Calculated properties

Within r2SCAN+D3(BJ), the (100) face of LaAu2GaSi (P4/nmm, tetragonal) (t_film = 6.5 Å) is found to have an E_surf of 1.5 J/m².
Selenium incorporated on the oxygen sublattice (site 2 of 3) in Te4O9 (R-3, rhombohedral) (1 out of 18) was studied in DD-r2SCANH, where its theoretical largest gap near EF equals 3.270 eV and its theoretical HOMO-LUMO gap equals 3.270 eV.
Within r2SCAN+D3(BJ)-ATM, silicon incorporated on the oxygen sublattice (site 1 of 2) in MgTa2O6 (P4_2/mnm, tetragonal) (1 out of 24) is found to have a theoretical largest gap near EF of 2.063 eV and a theoretical HOMO-LUMO gap of 0.897 eV. Measurements on undoped MgTa2O6 (P42/mnm) find a band gap of 4.28 eV (absorption edge in optical transmission).
Within DFT (LDA), a neutral S interstitial in Mg3Zn5S8 (P3m1) (48-atom cell, from the pure elements) (remark: doubtful: it includes the strain energy of another functional's geometry) is found to have a formation enthalpy of 1.1 eV.
Within DFT-PBEsol, Ca3Hf2ZrAs6 (C2/m, monoclinic) is found to have an electronic DOS in a window of about ±0.4 eV centered on the Fermi energy of 0.178 states/eV per atom.
Within r2SCAN+rVV10, the (010) face of Mo2AsS2 (P2_1/m, monoclinic) (t_film = 4.7 Å) is found to have an E_surf of 1.3 J/m².
Within DFT (LDA), the (010) face of Ag2AsS3 (Imm2, orthorhombic) (t_film = 22.8 Å) is found to have an E_vac − EF of 5.7 eV.
HfAu2Zn (Fm-3m, cubic) was studied in DFT (LDA), where its ΔEf equals -0.5 eV per atom.